First-principles data

crystal	space group	case	theory	remark	result	experiment
HgCdC4N4S4	I-4	-	AM05+U	-	calculated minimum direct band gap 2.588 eV	band gap = 3.27 eV
Al2PSb	P-4m2	+2% biaxial strain in the (110) plane	DFT-HSE06	-	calculated minimum direct band gap 1.168 eV	-
anticotunnite Li2O	-	-1% strain applied along the [010] axis	HISS	-	calculated minimum direct band gap 8.712 eV	-
monoclinic F8OW2	C2/m	+2.4% isotropic strain within the (001) plane	v2-sregTM	doubtful: the gap is so narrow that the bands may be crossed or inverted	calculated minimum direct band gap 0.201 eV	-
tetragonal Cu2GeMgSe4	I-42m	-	B3PW91	-	calculated minimum direct band gap 1.514 eV	-
tetragonal ordered Sc0.5Al0.5N	P-4m2	+1% isotropic strain within the (001) plane	DFT-r2SCAN	-	calculated minimum direct band gap 3.314 eV	-
chalcopyrite P2SiZn	I-42d	+1.5% isotropic strain within the (001) plane	DFT-HSE06	-	calculated minimum direct band gap 1.843 eV	unstrained P2SiZn (I-42d): smallest direct gap = 3.03 eV (80 K, thermoreflection)
NaAgCdGeSe4	I-4	+1% uniaxial strain along [100]	evGW@r2SCAN	-	calculated minimum direct band gap 2.199 eV	-
Li3AgCl4	I-42m	-	DFT-HSE06	-	calculated minimum direct band gap 5.186 eV	-
trigonal AlBP2	P3m1	+1.5% [1-100] uniaxial strain, lateral dimensions fixed	DFT-HSE06	-	calculated minimum direct band gap 1.959 eV	-
YAgS2	P212121	on the lattice of YAgSe2	DD-r2SCANH	-	calculated minimum direct band gap 3.554 eV	-
rhombohedral Cd4S2SnTe3	R3m	-	DSH	-	calculated minimum direct band gap 1.236 eV	-
Ruddlesden-Popper Ba2O4Zr	-	-1% strain applied along the [100] axis	DFT-r2SCAN	-	calculated minimum direct band gap 3.791 eV	-
tetragonal ordered Mg0.6Zn0.4Se	I-4m2	+1% strain applied along the [110] axis	DFT-HSE06	-	calculated minimum direct band gap 2.969 eV	-
monoclinic Cl4HgPbTl2	C2/m	-3% biaxial (100) strain at constant perpendicular cell length	DFT-PBEsol	-	calculated minimum direct band gap 2.002 eV	-
trigonal ordered W0.5Mo0.5S1.75Se0.25	P3m1	-1.5% isotropic strain within the (0001) plane	SCAN0	-	calculated minimum direct band gap 2.863 eV	-
hexagonal Ca4Nb2O9	P63/m	-	r2SCAN+D3(BJ)	-	calculated minimum direct band gap 4.644 eV	-
tetragonal Cl4Fr2Pb	I4/mmm	-	BLYP+SOC	-	calculated minimum direct band gap 1.959 eV	-
monoclinic Au2F8Zn	C2/m	-	DSH	-	calculated minimum direct band gap 5.865 eV	-
Sr2In2O5	C2/m	-	M06-SX	-	calculated minimum direct band gap 3.773 eV	-
delafossite ScCuO2	R-3m	-3.6% uniaxial strain along [0001], other dimensions held	DFT-HSE06	-	calculated minimum direct band gap 3.654 eV	unstrained ScCuO2 (3-layer polytype, R-3m): optical gap = 3.88 eV (powder, UV-vis absorption spectra)
monoclinic Cl2INa	C2/c	+1% isotropic strain within the (001) plane	DFT-HSE06	-	calculated minimum direct band gap 2.767 eV; E_strained − E_unstrained 0.212 meV atom⁻¹; mean in-plane stress (negative in compression) 0.116 GPa	-
triclinic ordered TeOI3.5Br0.5	P1	in the W2O2I7Br lattice	DFT-HSE06	-	calculated minimum direct band gap 0.852 eV	-
rocksalt CdSe	-	+2% biaxial (001) strain at constant perpendicular cell length	HSE12	doubtful	calculated minimum direct band gap 1.991 eV	unstrained CdSe (hexagonal, P63mc): band gap = 1.7 eV
tetragonal MgO3Zn2	I4/mmm	-	DFT-r2SCAN	-	calculated minimum direct band gap 3.438 eV	MgO3Zn2 (alloy, P63mc): band gap = 3.99 eV (film, optical transmission)
monoclinic Ca2MgN2	C2/m	-1% isotropic strain within the (001) plane	DFT-HSE06	-	calculated minimum direct band gap 1.204 eV; E_strained − E_unstrained 1.752 meV atom⁻¹; mean in-plane stress (negative in compression) -1.631 GPa	-
tetragonal HfO6ScTa	P42nm	-	CAM-B3LYP	-	calculated minimum direct band gap 8.425 eV	-
trigonal CdMg2O3	P3m1	-	DFT-r2SCAN	-	calculated minimum direct band gap 1.524 eV	-
NaRbTa2S4	P-3m1	-	DFT-r2SCAN	-	calculated minimum direct band gap 1.381 eV	-
2H delafossite CuO2Y	-	+1.6% strain applied along the [0001] axis	DD-RSH-CAM	-	calculated minimum direct band gap 5.249 eV	-
KHO	Cmc21	-	PBEsol+SOC	-	calculated minimum direct band gap 3.918 eV	-
TlScF6	R-3	+1.2% uniaxial strain along [0001]	M06-SX	-	calculated minimum direct band gap 7.023 eV	-